Simulation summary

| formula | space group | case | theory | remark | result | measured |
|---|---|---|---|---|---|---|
| SnSi11 | Cm | uniaxial strain ε = -2.25% along [001] | LDA | - | hole mass (harmonic mean over directions) 0.209 m_e | - |
| ordered Ge0.5Si0.5O2 | P21/c | - | PBEsol | - | hole mass (harmonic mean over directions) 1.249 m_e | - |
| AlB2N3 | Cm | at 4 GPa | rev-vdW-DF2 | doubtful | hole mass (harmonic mean over directions) 1.081 m_e | - |
| SiO2 | P6422 | +3% biaxial strain in the (0001) plane | PBE | doubtful | hole mass (harmonic mean over directions) 2.594 m_e | - |
| B1 ZnO | - | +1.6% (001) biaxial strain | PBE+D3(BJ) | - | hole mass (harmonic mean over directions) 0.759 m_e; energy relative to the unstrained cell 3.124 meV/atom; mean in-plane stress, positive in tension 3.025 GPa | unstrained ZnO (wurtzite, P63mc): hole mass 0.59 m_e (single value) |
| GaB4N5 | R3m | (10-10) biaxial strain, ε∥ = +2%, ε⊥ = 0 | r2SCAN | - | hole mass (harmonic mean over directions) 0.867 m_e; energy relative to the unstrained cell 13.82 meV/atom; mean in-plane stress, positive in tension 15.97 GPa | - |
| Mg2PCl | R3m | - | PBEsol+D3(BJ) | doubtful: the gap is so narrow that the bands may be inverted | hole mass (harmonic mean over directions) 0.320 m_e | - |
| ordered InAg2Cl2.5Br0.5 | P3m1 | +2% (10-10) biaxial strain | PBE | - | hole mass (harmonic mean over directions) 1.274 m_e; energy relative to the unstrained cell 1.334 meV/atom; mean in-plane stress, positive in tension 0.365 GPa | - |
| SnSi2O6 | C2 | - | RPBE | doubtful | hole mass (harmonic mean over directions) 3.148 m_e | - |
| HfSnO4 | P21/m | +1% biaxial strain in the (010) plane, other dimensions held | PBEsol | - | hole mass (harmonic mean over directions) 1.694 m_e; energy relative to the unstrained cell 2.138 meV/atom; mean in-plane stress, positive in tension 3.338 GPa | - |
| InGaZnO4 | R3m | uniaxial strain ε = +2% along [11-20] | AM05 | doubtful | hole mass (harmonic mean over directions) 1.033 m_e | - |
| chalcopyrite CuAlS2 | I-42d | +1.5% uniaxial strain along [100] | PBE+D3(BJ) | - | hole mass (harmonic mean over directions) 0.719 m_e | unstrained CuAlS2 (I-42d): hole mass 1.1 m_e (single crystal, heavy holes, topmost valence band V1, from exciton translation mass 1.0-1.3, exciton reflectivity analysis) |
| ordered Sn0.5Si0.5O2 | P21 | - | RPBE+D3 | doubtful | hole mass (harmonic mean over directions) 5.291 m_e | - |
| Rb4Ca3CdCl12 | Im-3m | uniaxial strain ε = +0.75% along [001] | PBEsol | doubtful | hole mass (harmonic mean over directions) 1.537 m_e | - |
| Cd2TiSnO6 | R3 | - | LAK | doubtful | hole mass (harmonic mean over directions) 1.390 m_e | - |
| Bi2O2Se | I4/mmm | 3 GPa | PBE | - | hole mass (harmonic mean over directions) 0.490 m_e | Bi2O2Se (I4/mmm) at ambient pressure: hole mass 2.41 m_e (single crystal, longitudinal, ARPES) |